In experiments on YRh (Pm-3m), the formation enthalpy is -152 kJ/mol. MACE-MPA-0 (a learned potential that was trained on PBE), at its own relaxed structure and not DFT's predicts that B2 YRh (Pm-3m) has an energy of formation of -0.85 eV/atom.
PET-OMATPES (a learned potential that was trained on r2SCAN), at its own relaxed structure and not DFT's gives MoSi2-type CuHf2 an energy of formation of -0.15 eV/atom.
In the lab, Fe2GeO4 (Fd-3m) shows a volume of 10.63 Å³/atom (diffraction). DFT-PBE predicts that Fe2GeO4 (Fd-3m) has a volume of 10.8 Å³/atom.
Experiment gives Na2O13Ti6 (C2/m) a volume of 12.20 Å³/atom (diffraction). RPBE predicts that Na2O13Ti6 (C2/m) has a volume of 12.8 Å³/atom.
In experiments on F2Pb (Fm-3m), the zone-centre TO phonon is 106 cm⁻¹ (fluorite, 298 K). DFT-r2SCAN predicts that cubic F2Pb has a TO phonon at Γ of 105 cm⁻¹.
r2SCAN0 gives spinel Cr2S4Zn an elastic constant C33 of 151 GPa, an elastic constant C44 of 60.4 GPa and an elastic constant C66 of 60.4 GPa.
AM05 predicts that MgCr2O4 (Cmcm) has an isotropic shear modulus of 101 GPa, an isotropic Young's modulus of 259 GPa, an isotropic Poisson's ratio of 0.278, an elastic constant C11 of 341 GPa, an elastic constant C12 of 119 GPa and an elastic constant C13 of 76.0 GPa.
Experiment gives Dy2O3 (Ia-3) a = 10.65 Å (D5_3 (bixbyite type), diffraction). optB88-vdW predicts that C-type Dy2O3 has a lattice constant a of 10.642 Å.
r2SCAN+D4 predicts that Na3VB6O13 (P212121) has an energy of formation of -2.57 eV/atom.
In the lab, S3Sn2 (Pnma) shows a volume of 23.34 Å³/atom (diffraction). B3LYP gives ottemannite S3Sn2 (remark: it relaxed far from the starting structure) a volume of 29.3 Å³/atom.
Measurements on NiO (Fm-3m) find a band gap of 4.2 eV (rocksalt). LC-ωPBE gives bunsenite (NiO) (r2SCAN+U relaxed structure) a calculated band gap of 9.64 eV.
BLYP gives Pb3Y5 (P63/mcm) a net moment of 0.00 μB/atom.
In experiments on PdS (P42/m), the cohesive energy is 724 kJ/mol (heats of formation). DFT-r2SCAN predicts that vysotskite (PdS) has a cohesive energy of 3.99 eV per atom.
RPBE predicts that Bi2O5Sr2 (Pnma) (remark: it relaxed far from the starting structure) has an energy of formation of -1.85 eV/atom.
Measurements on VIr (Cmmm) find a = 5.791, b = 6.756, c = 2.796 Å (diffraction, on the paper's own axes). vdW-DF-cx predicts that α-VIr (Cmmm) has a lattice constant a of 5.768 Å, a lattice constant b of 6.686 Å and a lattice constant c of 2.786 Å.
Experimentally, FeS2 (Pa-3) has a bulk modulus of 140 GPa (pyrite, 298 K). MS2 gives pyrite FeS2 (Pa-3) a bulk modulus of 141 GPa.